Simulation summary

Formula & Symmetry & System & Functional & Remark & Result & experiment \\
\hline
GeSi & P3m1, No. 156 & substitutional boron on the silicon site (site 1 of 3), site fraction 1/12 & DFT-LDA & - & theoretical largest energy gap near the Fermi level 0.450 eV; theoretical energy separation between the highest filled and lowest empty states 0.000 eV & Si0.5Ge0.5 (alloy, amorphous): optical gap 1.43 eV (film, hydrogenated a-Si,Ge:H, about 50 at.% Ge, magnetron sputtered, Tauc plot) \\
L12 NbCo3 & Pm-3m & - & DFT (PBE) & doubtful: it includes the strain energy of another functional's geometry & formation energy from the elements -0.17 eV/atom & NbCo3 (phase not stated): formation enthalpy -14.1 kcal/mol (298 K) \\
Ni$_{5}$Pd$_{2}$ & C2/m, No. 12 & - & PET-OMat-S (machine-learned potential) & - & Voigt–Reuss–Hill shear modulus 68.53 GPa; E$_{Hill}$ 183.2 GPa & - \\
CdZn2In2O6 & R3m & neutral Zn-on-In antisite (5-fold site), 44-atom cell, from the pure elements & PET-OMat-S+D3(BJ) (machine-learned potential) & - & defect formation enthalpy ΔH$_{f}$ 0.83 eV & - \\
Sr2SeS & P4/nmm & - & revPBE+D3(BJ) & - & theoretical largest energy gap near the Fermi level 2.639 eV; theoretical energy separation between the highest filled and lowest empty states 2.639 eV & - \\
SSe$_{3}$W$_{2}$ & P3m1, No. 156 & substitutional tellurium on the selenium site (site 2 of 3), site fraction 1/12 & HSE06 hybrid DFT & - & theoretical largest energy gap near the Fermi level 1.201 eV; theoretical energy separation between the highest filled and lowest empty states 1.201 eV & - \\
O$_{4}$TiV(100) surface & I$\bar{4}$m2, No. 119 & film 3.8 angstroms in thickness & PET-OMat-S (machine-learned potential) & - & surface energy σ 0.42 J/m² & - \\
In$_{2}$N$_{3}$Sc(100) surface & Cmc2$_{1}$, No. 36 & film 5.3 angstroms in thickness & DFT-LDA & doubtful: it includes the strain energy of another functional's geometry & surface energy σ 1.64 J/m² & - \\
GeN$_{8}$Si$_{5}$ & Pm, No. 6 & - & PBEsol0 & - & theoretical largest energy gap near the Fermi level 6.161 eV; theoretical energy separation between the highest filled and lowest empty states 6.161 eV & - \\
K2Sn2CTe & P3m1 & - & DFT (PBEsol) & without LO-TO splitting & highest-frequency Γ mode without LO–TO splitting 419 cm-1 & - \\
Ga$_{2}$SSe & P6$_{3}$mc, No. 186 & two-dimensional crystal, 2 monolayers & r2SCAN+D3(BJ) & - & mean nearest-neighbour distance 2.393 angstrom; separation of the outermost nuclei along the surface normal 12.60 angstrom; average spacing between neighboring layers 7.935 angstrom & - \\
AgBaF$_{3}$ & Pm$\bar{3}$m, No. 221 & - & DFT (PBE) & - & unit-cell edge length a 4.572 angstrom; mass per unit volume 5.250 g/cm³; mean nearest-neighbour distance 2.475 angstrom; mean bond length at the Ag site for 6-fold coordination 2.286 angstrom & - \\
SnMoS4 & P-6m2 & Cl substituting for S (next to 3 Sn), 6.25% Cl & r2SCAN+D3(BJ) & - & unit-cell edge length a 3.364 angstrom; c-axis length 12.45 angstrom; average distance from the impurity site to the 3 nearest atoms 2.792 angstrom; relative change in volume per atom 1.448 % & - \\
Al$_{2}$As$_{4}$Ga$_{3}$P & R3m, No. 160 & - & PBE+D3(BJ) & - & electron band mass 0.07 m_e & - \\
CrMo$_{3}$ & Fm$\bar{3}$m, No. 225 & - & DFT (PBE) & - & near-Fermi-level density of states (DOS, window half-width ≈ 0.4 eV) 0.702 states/eV per atom; Voigt–Reuss–Hill shear modulus 117.1 GPa; E$_{Hill}$ 304.7 GPa; highest phonon frequency at q = 0 for the cell used in the calculation 236.3 cm-1; directionally averaged bare plasma frequency 5.834 eV; ρ × λ (directional average) 7.397 10⁻¹⁶ Ω m² & - \\
PtIrSi2 & Pmn21 & (100) surface, 5.3 Å film & revPBE & doubtful: it includes the strain energy of another functional's geometry & surface energy σ 1.90 J/m² & - \\
PtS$_{2}$Se$_{2}$Sn & P2/m, No. 10 & two-dimensional crystal, 1-layer slab & r2SCAN+D3(BJ) & - & electron band mass 0.45 m_e & - \\
3R-MoS2 & R3m & sheet, 3 layers & PBE+D3(BJ) & doubtful & EA 4.21 eV & MoS2 (P63/mmc): electron affinity 4 eV \\
Bi$_{2}$Cu & I4/mcm, No. 140 & - & DFT (PBEsol) & without LO-TO splitting & highest-frequency Γ mode without LO–TO splitting 93 cm-1 & - \\
Al$_{4}$CuRu & R$\bar{3}$m, No. 166 & - & DFT (PBE) & - & near-Fermi-level density of states (DOS, window half-width ≈ 0.4 eV) 0.405 states/eV per atom & - \\
sodium antimonite(001) surface & C2/c, No. 15 & film 6.6 angstroms in thickness & vdW-DF-cx & - & EA 3.03 eV & - \\
silicon diselenide & Ibam, No. 72 & substitutional chlorine on the selenium site, 25% Cl doping & PBE+D3(BJ) & - & total magnetization of the cell 1 Bohr magnetons; largest atomic spin magnetic moment 0.229 Bohr magnetons & - \\
hexagonal yttria(0001) surface & P$\bar{3}$m1, No. 164 & film 17.7 angstroms in thickness & HSE06@PBE & - & theoretical VBM–CBM gap 5.76 eV & bulk Y2O3 (Ia-3): band gap 5.6 eV (approximate) \\
N$_{4}$Ti$_{3}$Zr(010) surface & C2/m, No. 12 & film 7.7 angstroms in thickness & DFT (PBE) & - & theoretical VBM–CBM gap 0.00 eV & - \\
O$_{4}$Pb$_{3}$Sn & I4mm, No. 107 & two-dimensional crystal, 2 monolayers & rev-vdW-DF2 & doubtful & EA 2.27 eV & - \\
AgO$_{2}$Y & P6$_{3}$/mmc, No. 194 & at a (0001) biaxial strain of +1.2%, indices referred to the ordered structure's axes & DFT (PBE) & - & unit-cell edge length a 3.574 angstrom; c-axis length 12.37 angstrom & - \\
CaPb$_{3}$ & Pm$\bar{3}$m, No. 221 & - & DFT (PBE) & - & atomic volume 30.6 Å³/atom & volume 29.25 Å³/atom (diffraction) \\
Zr8CN7 & Fm-3m & - & DFT (PBE) & - & atomic volume 12.3 Å³/atom & - \\
Cd$_{5}$SSe$_{2}$Te$_{2}$ & Cm, No. 8 & - & Stillinger-Weber (force field) & - & atomic volume 29.4 Å³/atom & - \\
MoSe$_{3}$TeW & C2/m, No. 12 & two-dimensional crystal, 1-layer slab & r2SCAN meta-GGA & doubtful & ionisation energy 5.46 eV & - \\
cesium lead chloride & Amm2, No. 38 & - & r2SCAN meta-GGA & doubtful: it includes the strain energy of another functional's geometry & formation energy from the elements -1.78 eV/atom & - \\
gold & Fm$\bar{3}$m, No. 225 & - & DFT (PBE) & doubtful: the k-mesh, or the interpolation on it, may be too coarse & near-Fermi-level density of states (DOS, window half-width ≈ 0.4 eV) 0.356 states/eV per atom & - \\